DFT results

Within PBE, ordered In0.5Ga0.5N(11-20) surface [R3m] (5.1 Å thin film) is found to have a calculated minimum direct energy gap of 0.633 eV. Experimentally, In0.5Ga0.5N (alloy, wurtzite, P63mc) has a band gap of 1.75 eV (film, 295 K, optical absorption). Within HSE06, the (010) surface of In3PAs2 [Imm2] (12.7 Å film) is found to have a calculated minimum direct energy gap of 1.591 eV. In experiments on bulk In3PAs2 (alloy, F-43m), the band gap is 0.7 eV (0 K, transmission edge and photoluminescence). Within HSE06, GeSb2S2Te2 [R3m] is found to have a calculated minimum direct energy gap of 0.797 eV. Within HSE06@PBE, rock salt magnesium monosulfide(001) surface (10.4 Å thin film) is found to have a calculated minimum direct energy gap of 4.386 eV. Within PBE, ordered Ga0.5Al0.5N(11-20) surface [P3m1] (4.7 Å thin film) is found to have a calculated minimum direct energy gap of 1.644 eV. Within PBE0@PBE, a film, in (001) orientation, of lithium nitride hydride (thickness of about 10 Å, with substitution of the outermost Li by Ag) is found to have a calculated minimum direct energy gap of 2.863 eV. HInO2(100) surface [Pmn21] (4.9 Å thin film) was studied in HSE06@PBE, where its calculated minimum direct energy gap equals 3.077 eV. Measurements on HInO2 (Pmn21) find an optical gap of 3.7 eV (at an unstated temperature, by diffuse reflectance, on a powder). The (100) surface of Mg4ZnO5 [C2/m] (4.3 Å film) was studied in PBEsol, where its calculated minimum direct energy gap equals 0.523 eV.